First-principles data

Within r2SCAN+rVV10, La$_2$Co$_2$S$_5$ [No. 62] is found to have a cell volume per atom of 21.2 A^3/atom. TlBaF$_5$ [No. 62] was studied in r2SCAN+rVV10, where its cell volume per atom equals 14.5 A^3/atom. Fr$_5$InTe$_4$ [No. 111] was studied in r2SCAN+rVV10, where its cell volume per atom equals 57.4 A^3/atom. Y$_3$Rh$_2$Ge [No. 63] was studied in r2SCAN, where its cell volume per atom equals 21.8 A^3/atom. NiSe$_2$ [No. 194] was studied in r2SCAN+rVV10, where its cell volume per atom equals 20.2 A^3/atom. In the lab, NiSe2 (Pa-3) shows a volume of 17.67 Å³/atom (diffraction). Within r2SCAN, RhBF$_6$ [No. 2] is found to have a cell volume per atom of 14.3 A^3/atom. Within r2SCAN+rVV10, GaMoSbSe5 [P-1] is found to have a cell volume per atom of 24.5 A^3/atom. Within r2SCAN+rVV10, CrHfTiO$_7$ [No. 2] is found to have a cell volume per atom of 13.2 A^3/atom. Th$_3$CdAs$_2$ [No. 63] was studied in r2SCAN+rVV10, where its cell volume per atom equals 27.7 A^3/atom. Within r2SCAN, Zr$_6$SnSi$_2$ [No. 11] is found to have a cell volume per atom of 20.9 A^3/atom. NbMo$_2$O$_6$ [No. 7] was studied in r2SCAN+U, where its cell volume per atom equals 11.9 A^3/atom. Within r2SCAN+rVV10, IrZn$_2$Sb [No. 36] is found to have a cell volume per atom of 16.9 A^3/atom.